{"formula": "WRh3", "sg": "I4/mmm", "xc": "WC", "remark": "doubtful: it includes the strain energy of another functional's geometry", "structural energy difference relative to the P63/mmc form [meV atom⁻¹]": 47.39}
{"formula": "SnGe2SSe2", "sg": "Imm2, no. 44", "xc": "SOGGA11", "remark": "doubtful: it relaxed to a cell whose proportions differ from the given one's by over 8%", "ΔHf [eV per atom]": -0.21}
{"formula": "MoB4", "sg": "Immm, no. 71", "xc": "r2SCAN meta-GGA", "DOS within ~0.2 eV of EF [states/eV per atom]": 0.076}
{"formula": "NaBaHgSb", "sg": "F-43m, no. 216", "xc": "mBJ", "me* [mₑ]": 0.24}
{"formula": "B8 AlAs", "case": "ε_[0001] = -2%, uniaxial", "xc": "HSE06 hybrid DFT", "DOS within ~0.2 eV of EF [states/eV per atom]": 0.112, "E_strained − E_unstrained [meV atom⁻¹]": 2.910, "stress along the uniaxial loading direction (positive for tension) [GPa]": -2.975}
{"formula": "LiGaPb2O6", "sg": "P-31m, no. 162", "xc": "MACE-MPA-0 (machine-learned potential)", "volume [Å³ per atom]": 12.4}
{"formula": "ZrNbSn2Se8", "sg": "Pm, no. 6", "xc": "r²SCAN+D3(BJ)", "ΔHf [eV per atom]": -0.79}
{"formula": "ordered Al0.6Ga0.4N", "sg": "I-4m2, no. 119", "xc": "optPBE-vdW", "volume [Å³ per atom]": 11.1}
{"formula": "SrEu4Mg", "sg": "P4/mmm, no. 123", "xc": "MACE-MPA-0 (machine-learned potential)", "C44 [GPa]": 16.69, "ν (Hill average)": 0.213, "longitudinal wave velocity of the polycrystalline aggregate [km s⁻¹]": 2.470, "aggregate shear-wave velocity VS [km s⁻¹]": 1.492, "Debye characteristic temperature from elastic data [K]": 141.2}
{"formula": "NaHSe", "sg": "P2_1/m, no. 11", "xc": "LAK", "remark": "doubtful", "hole conductivity effective mass (directional harmonic mean) [mₑ]": 0.783}
{"formula": "SrBi2SnO6", "sg": "R3, no. 146", "case": "ε_biax = -2.4% in the (10-10) plane", "xc": "r2SCAN meta-GGA", "me* [mₑ]": 1.00}
{"formula": "HfNb3N2", "sg": "P4mm, no. 99", "case": "at the lattice parameters of HfW3N2", "xc": "DFT (PBEsol)", "C33 [GPa]": 501.2, "C44 [GPa]": 95.84, "ν (Hill average)": 0.316, "longitudinal wave velocity of the polycrystalline aggregate [km s⁻¹]": 6.686, "aggregate shear-wave velocity VS [km s⁻¹]": 3.465, "Debye characteristic temperature from elastic data [K]": 499.0}
{"formula": "Hg3Zn4Te7", "sg": "R3m, no. 160", "case": "ε_biax = -1.5% in the (0001) plane", "xc": "BEEF-vdW", "volume [Å³ per atom]": 32.9}
{"formula": "KYO2", "sg": "P6_3/mmc, no. 194", "xc": "DFT (PBEsol)", "me* [mₑ]": 0.75}
{"formula": "NbW2S3Te2Se", "sg": "Cm, no. 8", "xc": "MACE-MPA-0 (machine-learned potential)", "remark": "doubtful: it includes the strain energy of another functional's geometry", "ΔHf [eV per atom]": -0.57}
{"formula": "Y3MnO", "sg": "P4/mbm, no. 127", "xc": "LAK", "net magnetic moment μ [μB/atom]": 0.73}
{"formula": "WIr2Co", "sg": "I4/mmm, no. 139", "xc": "r2SCAN meta-GGA", "net magnetic moment μ [μB/atom]": 0.46}
{"formula": "LiCa2RuO6", "sg": "I4/m", "case": "-0.8% uniaxial strain along [110]", "xc": "DFT (PBEsol)", "net magnetic moment μ [μB/atom]": 0.07}
{"formula": "PdCo3SiGe3", "sg": "Cm", "case": "-2.4% biaxial strain in the (100) plane", "xc": "r²SCAN+rVV10", "volume [Å³ per atom]": 13.1}
{"formula": "SrPdIn3Ga", "sg": "Cm", "case": "-1.5% uniaxial strain along [010]", "xc": "PET-OMAD-S (machine-learned potential)", "E_strained − E_unstrained [meV atom⁻¹]": 0.804, "stress along the uniaxial loading direction (positive for tension) [GPa]": -0.766}
{"formula": "CaZnGe", "sg": "P6_3/mmc, no. 194", "xc": "optB88-vdW", "volume [Å³ per atom]": 21.8}
{"formula": "TaWSSe3", "sg": "P-3m1", "xc": "r²SCAN+D3(BJ)", "ΔHf [eV per atom]": -0.83}
{"formula": "ordered Ta0.5Nb0.5Co2Mo", "sg": "P-4m2, no. 115", "xc": "PET-OMat-S (machine-learned potential)", "compression modulus [GPa]": 195}
{"formula": "Cs3Cu2Cl3IBr", "sg": "I-4m2, no. 119", "xc": "HSE06 hybrid DFT", "calculated smallest valence-to-conduction band gap at the same k-point [eV]": 3.058}
{"formula": "Pt6AgAu", "sg": "P4/mmm, no. 123", "case": "(001)-plane biaxial strain: +3%, cell clamped out of plane", "xc": "r2SCAN meta-GGA", "remark": "doubtful", "E_strained − E_unstrained [meV atom⁻¹]": 38.88}
{"formula": "C51H33Cl3O4S4", "sg": "P1, no. 1", "case": "under 2 GPa pressure", "xc": "HSE06+D3(BJ)", "remark": "doubtful: the cell isn't fully relaxed", "volume [Å³ per atom]": 9.6, "experimental value": "C51H33Cl3O4S4 (P1) at ambient pressure: volume = 11.00 Å³/atom (150 K, diffraction)"}
{"formula": "Cu3In2", "sg": "Cmce, no. 64", "xc": "BEEF-vdW", "calculated energy band gap [eV]": 0.00}
{"formula": "Ca2AuCu4As3", "sg": "P-4m2", "xc": "r2SCAN meta-GGA", "ΔHf [eV per atom]": -0.56}
{"formula": "Cs2HfI3Cl3", "sg": "Fmm2, no. 42", "xc": "DSH", "calculated energy band gap [eV]": 4.76}
{"formula": "FeTi2Te4", "sg": "C2/m, no. 12", "xc": "vdW-DF-C09", "volume [Å³ per atom]": 21.8}
{"formula": "ZnMnGe", "sg": "P4/nmm, no. 129", "xc": "WC", "remark": "not the ground state", "DOS within ~0.2 eV of EF [states/eV per atom]": 0.559, "spin polarization near the Fermi level [%]": -22.46, "maximum local spin moment [μ_B]": 2.106}
{"formula": "BeGa2Te4", "sg": "I-4, no. 82", "case": "ε_biax = -1% in the (001) plane", "xc": "HSE06 hybrid DFT", "strain along the (001) plane normal [%]": 0.776}